Q: What does DFT (r2SCAN) give for a neutral vacant W site in monoclinic O6SrW2 [C2/m] (relative to the pure elements, supercell of 27 atoms)?
A: The defect formation energy is 0.09 eV.

Task: estimate the HISS result for NaMg2AlS4 [I-42m].
Answer: electron effective mass 0.29 m₀

Q: What does DFT (r2SCAN) give for Bi substituting for Sb (10-fold site) in monoclinic Au7Sb3 [C2/m] (doped with 16.7% bismuth)?
A: The electronic DOS in a window of about ±0.4 eV centered on the Fermi energy is 0.354 states/eV per atom.

Q: What does N12 give for a neutral interstitial H atom in tetragonal CoCu2Pd9 [P4/mmm] (48 atoms/cell) (remark: not the ground state)?
A: The electronic DOS in a window of about ±0.4 eV centered on the Fermi energy is 1.155 states/eV per atom, the electron spin polarization in an energy window around EF is -27.75 % and the maximum site-projected spin moment is 1.936 μB.

Task: estimate the AM05 result for tetragonal Fe2OsRuSn2Zr2 [P-42m] (remark: doubtful: it includes the strain energy of another functional's geometry).
Answer: enthalpy of mixing ΔH_mix from the P-43m end members ZrRuFeSn and ZrOsFeSn -0.463 meV atom⁻¹

Task: estimate the HSE06+D3(BJ) result for Ag substituting for Bi in skippenite (Bi2Se2Te) (1 out of 14) (remark: doubtful: the k-mesh, or the interpolation on it, may be too coarse).
Answer: theoretical maximum gap around the Fermi energy 1.173 eV
Experimentally, undoped Bi2Se2Te (alloy, R-3m) has a band gap of 0.25 eV (ARPES at 10-80 K).

Q: What does DFT (r2SCAN) give for a neutral Ag vacancy (site 2 of 2) in CrAu12Ag3 [P4/mmm] (32-atom cell)?
A: The electronic DOS in a window of about ±0.4 eV centered on the Fermi energy is 0.331 states/eV per atom, the electron spin polarization in an energy window around EF is 7.32 %, the total magnetic moment per cell is 8.937 μB and the maximum site-projected spin moment is 4.035 μB.

Q: What does rev-vdW-DF2 give for a neutral Pt antisite on the Ta site (8-fold site) in tetragonal PtTa8 [I4/mmm] (27 atoms/cell)?
A: The electronic DOS in a window of about ±0.4 eV centered on the Fermi energy is 0.850 states/eV per atom.

Q: What does hybrid DFT (HSE06) give for Hg substituting for B (site 1 of 5) in orthorhombic B7Mg [Imma] (1 out of 28)?
A: The theoretical maximum gap around the Fermi energy is 0.920 eV and the theoretical E_LUMO − E_HOMO is 0.000 eV.
Measurements on undoped B7Mg (Imma) find a band gap of 1.9 eV (single crystal, UV-vis spectroscopy).

Q: What does DFT (PBEsol) give for tetragonal AsDyORu [P4/nmm]?
A: The net magnetization is 1.22 μB per atom.

Task: estimate the DFT (PBEsol) result for Ca substituting for Na in cubic Ag3HfNaS4 [P-43m] (1 out of 4).
Answer: substitutional energy -0.28 eV

Task: estimate the hybrid DFT (HSE06) result for Cl substituting for F (3-fold site) in BaZrF6 [Cmme] (1 in 24).
Answer: substitutional energy 3.02 eV

Task: estimate the optPBE-vdW result for monoclinic O3SiV [C2/c] (remark: not the ground state).
Answer: net magnetization 0.60 μB per atom

Task: estimate the DFT (PBEsol) result for a neutral Te antisite on the Cd site (site 4 of 4) in rhombohedral ordered Cd0.5Zn0.5Te [R3m] (relative to the pure elements, supercell of 48 atoms).
Answer: defect formation energy 2.21 eV

Q: What does hybrid DFT (HSE06) give for the (10-10) surface of KNa2 [P63/mmc] (12.7 Å film) (remark: doubtful)?
A: The electronic DOS in a window of about ±0.2 eV centered on the Fermi energy is 0.471 states/eV per atom.

Task: estimate the MEAM (force field) result for the (001) surface of Mn [Pm-3n] (11.5 Å film).
Answer: surface energy per unit area 1.54 J m-2